Computed values

In the lab, unstrained Si (4-layer polytype, P63/mmc) shows a band gap of 1.2 eV (optical transmission). Calculations on hexagonal diamond Si in P6$_3$/mmc ((0001)-plane biaxial strain: +1.5%) with GW (G0W0@LDA) yield a computed energy gap of 0.97 eV.

With DFT-PBE, we obtain for a nanosheet of ZrSnS$_4$ (at the lattice parameters of ZrSnSe$_4$) a mean distance to the closest neighbouring atom of 2.596 Å, a thickness d from the bottommost to the topmost atom of 2.811 Å and an average S-site bond length (3 nearest neighbors) of 2.625 Å.

Calculations on W$_3$GeSi$_5$ in Cm with PET-OMAD-S (machine-learned potential) yield a V/N of 13.6 Å³ per atom.

Calculations on Ba$_2$AlNbO$_6$ in P4/mmm with DFT-PBE (remark: doubtful) yield an effective mass of electrons of 0.43 mₑ.